{"formula": "ordered GeS₀.₅Se₁.₅", "sg": "P-3m1, no. 164", "xc": "rVV10", "lattice constant a [Å]": 7.283, "lattice constant c [Å]": 5.989, "density [g/cm³]": 5.001, "mean distance to the nearest neighbour [Å]": 2.572, "mean distance from S to its 3 nearest neighbours [Å]": 2.514}
{"formula": "RbK₂ReO₄", "sg": "I-4, no. 82", "case": "under biaxial strain of +0.8% in the (001) plane", "xc": "DFT-HSE06", "lattice constant a [Å]": 6.326, "lattice constant c [Å]": 7.976, "density [g/cm³]": 4.306, "mean distance to the nearest neighbour [Å]": 2.169, "shortest distance from Re to its first shell of neighbours [Å]": 1.810, "longest distance from Re to its first shell of neighbours [Å]": 1.810}
{"formula": "In₅N₂P₂As", "sg": "R3m, no. 160", "case": "under biaxial strain of +1.6% in the (0001) plane", "xc": "DFT-r2SCAN", "lattice constant a [Å]": 3.996, "lattice constant c [Å]": 48.59, "density [g/cm³]": 5.479, "mean distance to the nearest neighbour [Å]": 2.351, "shortest distance from P to its first shell of neighbours [Å]": 2.498, "longest distance from P to its first shell of neighbours [Å]": 2.548}
{"formula": "ScOI", "sg": "C2/m, no. 12", "xc": "r2SCAN+D3(BJ)", "lattice constant a [Å]": 19.36, "lattice constant b [Å]": 3.852, "lattice constant c [Å]": 7.192, "density [g/cm³]": 4.662, "mean distance to the nearest neighbour [Å]": 2.404, "β of the conventional cell [°]": 93.51, "measured": "a = 19.333, b = 3.861, c = 7.224 Å (on the paper's own axes)"}